Calculated properties

WC predicts that a (110)-oriented surface of rock-salt LuS in Fm-3m, no. 225 (5.6-Å-thick slab) (remark: doubtful) has a density of states within about 0.2 eV of the Fermi energy of 0.621 states/eV per atom.
r2SCAN meta-GGA predicts that O4Sn3 in P4_2/mbc, no. 135 has a ΔEf of -1.6 eV atom⁻¹.
GGA-PBE gives the (110) surface of chalcopyrite AgGaS2 in I-42d (4.1 Å film) an electron affinity (EA) of 3.8 eV.
In experiments on CdTe (F-43m), the volume is 34.01 Å³/atom (diffraction). MACE-MPA-0 (machine-learned potential) predicts that zinc-blende CdTe in F-43m has a volume of 37 A^3/atom.
PBE+rVV10L gives a neutral zirconium-site vacancy in S4TiZr in P-3m1, no. 164 (24-atom host supercell, chemical potentials taken from the elemental phases) (remark: doubtful: it includes the strain energy of another functional's geometry) a ΔEf of 8.6 eV.
PBEsol+D3(BJ) gives As5Ga2In3 in Cm, no. 8 a calculated E_gap (HOMO-LUMO) of 0.000 eV.
PBE+D3(BJ) gives a two-dimensional crystal of PtS4Sn in P2/m, no. 10 (2 monolayers) a mean nearest-neighbour (NN) spacing of 2.427 angstrom, an out-of-plane distance between the outermost atoms of 8.172 angstrom and an average interlayer spacing of 5.353 angstrom.
GGA-PBE gives AlGaPSb in R3m, no. 160 a unit-cell parameter a of 4.131 angstrom and a c-axis lattice parameter of 20.38 angstrom.
r2SCAN meta-GGA predicts that a neutral Sr vacancy in SrMg2 in P63/mmc (36-atom cell, Mg-rich) has a ΔEf of 1.3 eV.
In the lab, Al0.5In0.5N (alloy, wurtzite, P63mc) shows an optical gap of 2.56 eV (film, sputtered on sapphire, degenerate n-type 10^20-10^21 cm-3, Burstein-Moss shifted). HSE06@PBE gives a (11-20)-oriented surface of AlInN2 in P3m1, no. 156 (6.6-Å-thick slab) a calculated electronic band gap of 2.2 eV.
r²SCAN+D3(BJ) gives a (11-20)-oriented surface of GaInS3 in R3c, no. 161 (9.5-Å-thick slab) an ionization potential of 6.8 eV.
GGA-PBEsol predicts that fluorine replacing oxygen (site 1 of 2) in NbO8Si2Y in I-4, no. 82 (1 of 16 replaced) (remark: doubtful) has a total spin magnetic moment of the cell of 1 μB.
GGA-PBE predicts that a neutral nickel-on-manganese antisite defect in MnNiO6Ti2 in R3, no. 146 (40 atoms/cell) has a total spin magnetic moment of the cell of 9.001 μB and a maximum local spin moment of 4.225 μB.
PET-OMAD-S (machine-learned potential) gives Nb2P3Ta in Cc, no. 9 a volume of 16 A^3/atom.
PET-OMat-S (machine-learned potential) predicts that a (110)-oriented surface of Ge2HfSi2Ti in F222, no. 22 (8.6-Å-thick slab) has a surface formation energy of 1.7 J m-2.
DFT-LDA gives a (11-20)-oriented surface of CdO4Zn3 in P3m1, no. 156 (8.4-Å-thick slab) an electron affinity (EA) of 5.4 eV.
HSE06 hybrid DFT predicts that PdTe2 in Pa-3, no. 205 (remark: doubtful) has a calculated E_gap (HOMO-LUMO) of 0.171 eV.
GGA-PBE predicts that a sheet of Ga6Te2SeS3 has an ionization potential of 5.7 eV.
GGA-PBE gives silicon replacing beryllium (6-fold site) in AuBe5 in F-43m, no. 216 (dopant: Si, 20%) a unit-cell parameter a of 6.462 angstrom, a doped-site bond distance d_avg, averaged over the 6 nearest neighbours of 2.236 angstrom and a lattice volume change on a per-atom basis of 17.80 %.
GGA-PBEsol gives tin replacing carbon in CSi2 in P-3m1, no. 164 (1 of 8 replaced) a doped-site bond distance d_avg, averaged over the 4 nearest neighbours of 2.936 angstrom and a lattice volume change on a per-atom basis of 18.11 %.
r2SCAN meta-GGA predicts that neutral interstitial oxygen in O4SiSn in Cmmm, no. 65 (24 atoms/cell) has a maximum atomic displacement in the host lattice of 0.705 angstrom.
HSE06@PBE predicts that a two-dimensional crystal of PbSSeSn (remark: doubtful) has an electron affinity (EA) of 2.5 eV.
HSE06@PBE predicts that a (110)-oriented surface of zinc-blende GeSi (9.8 Å slab, dangling bonds saturated with H) has an electron affinity (EA) of 3.2 eV.
AM05 predicts that a (001)-oriented surface of alpha-O4Sr2V (18.9-Å-thick slab) has a density of states within about 0.2 eV of the Fermi energy of 0.352 states/eV per atom, a spin polarization ratio near the Fermi energy of 83.71 % and a maximum local spin moment of 0.713 μB.
GGA-PBE predicts that Au substituting for Pt in CoPtNiAl3 in C2/m (1 in 4) has a density of states within about 0.4 eV of the Fermi energy of 0.515 states/eV per atom, a spin polarization ratio near the Fermi energy of -9.84 % and a maximum local spin moment of 0.535 μB.
GGA-PBEsol predicts that GeN4O2Ti3 in P1, no. 1 (remark: doubtful) has an effective mass of electrons of 2.32 mₑ.
r2SCAN meta-GGA predicts that a neutral sulfur-site vacancy (next to 2 Sn and 1 Zr) in a sheet of S6Sn2Zr (27 atoms/cell) has an out-of-plane distance between the outermost atoms of 3.232 angstrom, an average displacement of first-nearest-neighbor atoms away from the defect site of 0.121 angstrom and a maximum atomic displacement in the host lattice of 0.517 angstrom.
GGA-PBEsol gives a (110)-oriented surface of O4RuTi in I4_1md, no. 109 (9.3-Å-thick slab) a mean nearest-neighbour (NN) spacing of 1.858 angstrom, a slab thickness between the outermost nuclei of 9.076 angstrom and a min. internuclear distance of 1.813 angstrom.
PBEsol+D3(BJ) predicts that Br4Cs6I4KRb in C2/m, no. 12 has a volume of 45 A^3/atom.
PBE+D3(BJ) predicts that a two-dimensional crystal of GeI3Na in P2_1/m, no. 11 (2 monolayers) has a mean nearest-neighbour (NN) spacing of 2.825 angstrom, an out-of-plane distance between the outermost atoms of 11.68 angstrom and an average interlayer spacing of 7.066 angstrom.
SevenNet-0 (machine-learned potential) predicts that LaSr in P-6m2, no. 187 has a c44 of 2.89 GPa, a Poisson's ratio from the Hill-averaged bulk and shear moduli of 0.377, a polycrystalline P-wave velocity of 2.422 km/s, a shear sound speed (polycrystalline) of 1.076 km/s and a θD^el of 101.9 K.
Experimentally, bulk PdSe2 (Pbca) has a band gap of 0.4 eV (powder, resistivity). r2SCAN meta-GGA gives a (001)-oriented surface of pyrite-type PdSe2 (6.3-Å-thick slab) (remark: doubtful: so small a gap may close between the k-points) a calculated electronic band gap of 0.1 eV.